First-principles data

At the PBE0 level, GaAl₃AsSb₃ in No. 38 (at 2 gigapascals) shows a volume per atom of 26.8 Å3/atom.

At the rVV10 level, Hf₂TiS₆ in No. 148 shows a volume per atom of 21.7 Å3/atom.

According to HSE12s, NbRuCo₂ in No. 123 has a volume per atom of 12.4 Å3/atom.

According to DFT-HSE06, CsRbLi₄BiSb in No. 25 has a volume per atom of 31.6 Å3/atom.

According to DFT-PBEsol, La₃ZnCd₂ in No. 123 has a volume per atom of 27.5 Å3/atom.

According to HSE12s, germanium(IV) sulfide in No. 136 has a volume per atom of 20.0 Å3/atom. Experiment gives GeS2 (I-42d) a volume of 22.88 Å³/atom (diffraction).

According to PET-OMAD-S (machine-learned potential), BaSr₂Zn₃O₆ in No. 5 (at 1.5 gigapascals) has a volume per atom of 15.3 Å3/atom.

According to DFT (LDA), Cd₂Sn₂SSe₂Te in No. 25 has a volume per atom of 24.3 Å3/atom.